First-principles data

| crystal | space group | system | experiment | method | remark | result |
|---|---|---|---|---|---|---|
| Ti3Al3C5 | P63/mmc | +1% biaxial strain in the (0001) plane | - | PET-OMat-S (machine-learned potential) | - | total energy per atom referenced to zero strain 3.120 meV per atom; average in-plane normal stress (+ tensile, − compressive) 4.604 GPa |
| Y6ScGaN8 | C2/m, No. 12 | -3% strain applied along the [010] axis | - | PBEsol | - | total energy per atom referenced to zero strain 11.51 meV per atom; tension-positive uniaxial stress -9.293 GPa |
| TiNbSi2 | Immm | - | - | PBEsol | - | a-axis lattice constant 3.537 Å; cell parameter along the b axis 4.479 Å; unit-cell edge length c 7.504 Å; crystal density 5.502 g/cm^3; average nearest-neighbor distance 2.566 Å; minimum distance from Nb to its nearest neighbors 2.603 Å |
| TaMnFe4 | P63mc, No. 186 | - | - | PBE | doubtful: it includes the strain energy of another functional's geometry | formation energy from the elements -0.1 eV per atom |
| Mg3ZnO4 | Pm-3m | - | - | HSE06 | - | theoretical band gap 3.9 eV |
| TlBiTeSe | C2/m, No. 12 | - | - | PBE | - | volume per atom 33 Å3/atom |
| hexagonal cadmium selenide | - | -1.5% strain applied along the [11-20] axis | - | MACE-MPA-0+D3(BJ) (machine-learned potential) | - | total energy per atom referenced to zero strain 0.673 meV per atom; tension-positive uniaxial stress -0.500 GPa |
| Ba2Ag2PBi | P-6m2 | +0.75% biaxial strain in the (11-20) plane | - | PET-MAD-S 1.6 (machine-learned potential) | - | total energy per atom referenced to zero strain 0.615 meV per atom; average in-plane normal stress (+ tensile, − compressive) 0.482 GPa |
| hexagonal pentatantalum trisilicide | - | - | Ta5Si3 (I4/mcm): volume = 15.44 Å³/atom (diffraction) | PBE | - | volume per atom 16 Å3/atom |
| Ge2Bi2Se5 | Cm, No. 8 | - | - | PBEsol | - | theoretical E_g (direct) 0.370 eV |
| SiGeO4 | Cmmm, No. 65 | - | - | HSE03 | - | theoretical E_g (direct) 4.822 eV |
| lead scandium tantalate | P4/mmm, No. 123 | - | - | PBEsol | - | volume per atom 13 Å3/atom |